Task: estimate the Vashishta (force field) result for zinc-blende InP (F-43m) (-2.25% uniaxial strain along [001], other dimensions held).
Answer: strain energy per atom 4.174 meV/atom and uniaxial stress σ (positive in tension) -2.381 GPa

Q: What does DFT (PBEsol) give for Cr3Si-type PtV₃?
A: The electronic DOS in a window of about ±0.2 eV centered on the Fermi energy is 1.342 states/eV per atom.

Task: estimate the RPBE result for AlTiRu₂ (P4/mmm).
Answer: electronic DOS in a window of about ±0.4 eV centered on the Fermi energy 0.578 states/eV per atom

Task: estimate the PBE0 result for zinc-blende AlAs (F4̄3m) (-0.5% [001] uniaxial strain).
Answer: calculated energy band gap 2.76 eV
Experimentally, unstrained AlAs (F-43m) has a band gap of 2.16 eV.

Q: What does PET-OMat-S (machine-learned potential) give for ZnLa (Pm3̄m) (remark: without LO-TO splitting)?
A: The highest optical phonon frequency at Γ is 113 cm-1.

Task: estimate the DFT (PBEsol) result for NiAs-type CuSn (P = 6 GPa).
Answer: mean atomic volume 17.3 Å³ per atom
In experiments on CuSn (P63/mmc) at ambient pressure, the volume is 19.33 Å³/atom (diffraction).

Q: What does DFT (PBEsol) give for W (Im-3m) (+2% biaxial strain in the (111) plane)?
A: The lattice parameter along the a axis is 3.180 Å, the density ρ is 19.00 g cm⁻³, the average distance from each atom to its closest neighbor is 2.688 Å, the minimum first-shell distance around W is 2.688 Å, the distance from W to its farthest first-shell neighbor is 2.776 Å and the strain component in the direction normal to (111) is -1.598 %.
In the lab, unstrained W (bcc, Im-3m) shows a = 3.15 Å (298 K) and a density of 19.2 g/cm³ (293 K).

Task: estimate the DFT (PBEsol) result for LaSF (P4/nmm) (+3% biaxial strain in the (001) plane).
Answer: lattice parameter along the a axis 4.121 Å, c-axis lattice parameter 6.682 Å, density ρ 5.559 g cm⁻³, average distance from each atom to its closest neighbor 2.661 Å, minimum first-shell distance around F 2.568 Å and distance from F to its farthest first-shell neighbor 3.090 Å
In the lab, unstrained LaSF (PbFCl type, P4/nmm) shows a = 4.04 Å (X-ray powder diffraction). In the lab, unstrained LaSF (tetragonal PbFCl type, P4/nmm) shows a density of 5.54 g/cm³ (298 K, directly measured, not X-ray).

Task: estimate the DFT (r2SCAN) result for AlNaGe (P4/nmm).
Answer: formation energy per atom -0.26 eV atom⁻¹

Task: estimate the DFT (PBEsol) result for antifluorite Na₂S.
Answer: mean atomic volume 22.9 Å³ per atom
As measured, it has a volume of 23.39 Å³/atom (diffraction).

Q: What does DFT (PBE) give for α-Zr (P6₃/mmc) (P = 3 GPa)?
A: The mean atomic volume is 22.6 Å³ per atom.
In the lab, Zr (P63/mmc) at ambient pressure shows a volume of 23.28 Å³/atom (diffraction).

Task: estimate the DFT (PBEsol) result for In₂Au (Fm3̄m) (P = 2 GPa).
Answer: electronic DOS in a window of about ±0.2 eV centered on the Fermi energy 0.336 states/eV per atom, average Fermi velocity 11.57 10⁵ m/s, ħω_p (directional average) 7.520 eV and ρ0λ averaged over transport directions 10.91 10⁻¹⁶ Ω m²